Simulation summary

Calculations on orthorhombic BiPS4 (space group Ibca) with HSE06, corrected for spin-orbit coupling yield a calculated band gap of 2.10 eV.

With r2SCAN+rVV10, we obtain for szomolnokite (FeSO4·H2O) (space group C2/c) a lattice constant a of 6.997 Å, a lattice constant b of 7.543 Å, a lattice constant c of 7.518 Å and a cell angle β of 116.37 degrees. Experiment gives it a = 7.086, b = 7.55 Å (295 K, synchrotron powder X-ray diffraction, on the paper's own axes).

Calculations on skutterudite CoSb3 with r2SCANh yield a calculated band gap of 0.84 eV. Measurements on it find a band gap of 0.04 eV (from Shubnikov-de Haas data, p-type).

With r2SCANh, we obtain for rock-salt LaSe (space group Fm-3m) a formation energy of -2.30 eV/atom. In experiments on it, the formation enthalpy is -398.5 kJ/mol (298 K).

With revPBE+D3, we obtain for α-O2Te (space group P4_12_12) a formation energy of -0.96 eV/atom. Experimentally, it has a formation enthalpy of -322.6 kJ/mol, or -1.115 eV/atom (298 K).

With DFT (LDA), we obtain for orthorhombic Cs2MgSe8Sn3 (space group P2_12_12_1) a volume of 30.6 Å³/atom. When Cs2MgSe8Sn3 (P212121) is measured, the volume is 33.29 Å³/atom (293 K, diffraction).

Calculations on skutterudite CoAs3 (space group Im-3) with revPBE yield a lattice constant a of 8.307 Å. In experiments on it, a = 8.206 Å (skutterudite, 298 K).

With DFT-PBE, we obtain for monoclinic CaCuO7P2 (space group P2_1/c) an electronic permittivity of 3.55.

With r2SCANh, we obtain for HgIn2Te4 (space group I-42m) an elastic constant C33 of 38.2 GPa, an elastic constant C44 of 18.4 GPa and an elastic constant C66 of 25.8 GPa. In experiments on HgIn2Te4 (I-42m), the C33 is 44.7 GPa (defect stannite, single crystal, ultrasonic pulse superposition), the C44 is 21.4 GPa (defect stannite, single crystal, ultrasonic pulse superposition) and the C66 is 24.1 GPa (defect stannite, single crystal, 77 K or room temperature, ultrasonic pulse superposition).

Calculations on EuIrGe3 (space group I4mm) with BEEF-vdW (remark: in its own antiferromagnetic order) yield a net magnetic moment of 0.00 μB/atom. Experiment gives it a saturation moment per atom of 1.4 μB (single crystal, in a saturating field, high-field magnetization).

Calculations on hP12-WB2 (space group P63/mmc) with HSE06, corrected for spin-orbit coupling yield a formation energy of -0.32 eV/atom.

With r2SCAN+D3, we obtain for trigonal F12H24N6O12S3Sb4 (space group P3) an electronic permittivity of 2.55.